{"formula": "orthorhombic scandium indium aluminum nitride ScIn2AlN4", "sg": "Fmmm, orthorhombic", "xc": "PET-OMat-S (machine-learned potential)", "bulk modulus K [GPa]": 176}
{"formula": "In5P4As", "sg": "I-4", "xc": "DFT (PBEsol)", "bulk modulus K [GPa]": 65}
{"formula": "omega-phase Ti", "measured": "bulk modulus 107 GPa (equation of state from high pressure-temperature diffraction)", "xc": "DFT (PBEsol)", "bulk modulus K [GPa]": 121}
{"formula": "cubic sodium cadmium sulfide Na2Cd3S4", "sg": "P-43m, cubic", "xc": "DFT (PBEsol)", "bulk modulus K [GPa]": 42}
{"formula": "hexagonal SiGe", "sg": "P63/mmc, hexagonal", "xc": "DFT (PBE)", "bulk modulus K [GPa]": 71}
{"formula": "SnGe3Se2Te2", "sg": "C2/m", "xc": "MACE-MPA-0 (machine-learned potential)", "bulk modulus K [GPa]": 50}
{"formula": "trigonal Ga2AlNP2", "sg": "P3m1, trigonal", "case": "constrained to the In2AlNP2 lattice", "xc": "MACE-MPA-0 (machine-learned potential)", "bulk modulus K [GPa]": 48}
{"formula": "ZnGeO3", "sg": "C2/m", "xc": "DFT (PBE)", "bulk modulus K [GPa]": 140}
{"formula": "rhombohedral Ni3ISn2N", "sg": "R3m, rhombohedral", "xc": "MACE-MPA-0 (machine-learned potential)", "bulk modulus K [GPa]": 56}
{"formula": "rhombohedral gallium aluminum oxide GaAlO3", "sg": "R3m, rhombohedral", "xc": "SevenNet-0 (machine-learned potential)", "bulk modulus K [GPa]": 187}
{"formula": "Fe5Ni3", "sg": "C2", "xc": "PET-OMat-S (machine-learned potential)", "bulk modulus K [GPa]": 158}
{"formula": "rhombohedral TiNbCSi", "sg": "R3m, rhombohedral", "xc": "SevenNet-l3i5 (machine-learned potential)", "bulk modulus K [GPa]": 157}
{"formula": "rhombohedral magnesium cadmium oxide Mg4Cd3O7", "sg": "R-3m, rhombohedral", "xc": "SevenNet-l3i5 (machine-learned potential)", "bulk modulus K [GPa]": 147}
{"formula": "hexagonal aluminum boride AlB2", "sg": "P6/mmm, hexagonal", "measured": "bulk modulus 170 GPa", "xc": "DFT (PBEsol)", "bulk modulus K [GPa]": 191}
{"formula": "trigonal CdMg3S3Se", "sg": "P3m1, trigonal", "xc": "PET-MAD-S 1.6+D3(BJ) (machine-learned potential)", "bulk modulus K [GPa]": 57}
{"formula": "trigonal Al3PBiSb", "sg": "P3m1, trigonal", "xc": "SCAN", "bulk modulus K [GPa]": 60}
{"formula": "hexagonal magnesium gallium phosphide MgGa2P2", "sg": "P63/mmc, hexagonal", "xc": "DFT (PBE)", "bulk modulus K [GPa]": 68}
{"formula": "trigonal Al2S2Se", "sg": "P-3m1, trigonal", "xc": "PBE+D3(BJ)", "bulk modulus K [GPa]": 37}
{"formula": "orthorhombic Ru-Pt-Pd-Ni compound Ru2PtPd2Ni3", "sg": "Pmm2, orthorhombic", "xc": "PET-OMat-S (machine-learned potential)", "bulk modulus K [GPa]": 206}
{"formula": "Li4RuCo3O8", "sg": "R-3m", "xc": "CHGNet 0.3.0 (machine-learned potential)", "bulk modulus K [GPa]": 103}
{"formula": "rhombohedral B2NP", "sg": "R3m, rhombohedral", "xc": "DFT (PBEsol)", "bulk modulus K [GPa]": 223}
{"formula": "trigonal tantalum tungsten nitride Ta2WN3", "sg": "P3, trigonal", "xc": "MACE-MPA-0 (machine-learned potential)", "bulk modulus K [GPa]": 290}
{"formula": "Cs2AuInCl6", "sg": "P4/mmm", "xc": "PET-OMAD-S (machine-learned potential)", "bulk modulus K [GPa]": 29}
{"formula": "GeSSe", "sg": "P3m1", "xc": "PET-OMat-S+D3(BJ) (machine-learned potential)", "bulk modulus K [GPa]": 37}
{"formula": "trigonal Al3PAs2", "sg": "P3m1, trigonal", "xc": "GFN1-xTB (tight binding)", "bulk modulus K [GPa]": 68}
{"formula": "MnVSb2Br2", "sg": "Pm", "xc": "SevenNet-0 (machine-learned potential)", "remark": "doubtful: it relaxed to a cell whose proportions differ from the given one's by over 8%", "bulk modulus K [GPa]": 25}
{"formula": "rhombohedral lithium tantalum niobium oxide Li2TaNbO6", "sg": "R-3, rhombohedral", "xc": "DFT (PBEsol)", "bulk modulus K [GPa]": 149}
{"formula": "hexagonal gallium arsenide GaAs", "sg": "P63/mmc, hexagonal", "measured": "GaAs (F-43m): bulk modulus 74.8 GPa (single crystal, 300 K, from single-crystal elastic constants)", "xc": "DFT (PBEsol)", "bulk modulus K [GPa]": 83}
{"formula": "orthorhombic hafnium zirconium nitride HfZr3N4", "sg": "Cmmm, orthorhombic", "xc": "PET-OMat-S (machine-learned potential)", "bulk modulus K [GPa]": 239}
{"formula": "rhombohedral MgGeSSe", "sg": "R3m, rhombohedral", "xc": "PET-MAD-S 1.6 (machine-learned potential)", "bulk modulus K [GPa]": 62}
{"formula": "cubic Fe-Ni compound Fe2Ni", "sg": "Fm-3m, cubic", "measured": "Fe2Ni (alloy, Fm-3m): bulk modulus 101.6 GPa (298 K, adiabatic)", "xc": "MACE-MPA-0 (machine-learned potential)", "bulk modulus K [GPa]": 119}
{"formula": "monoclinic palladium ruthenium silicide PdRuSi2", "sg": "P21/m, monoclinic", "xc": "PET-OMat-S (machine-learned potential)", "bulk modulus K [GPa]": 169}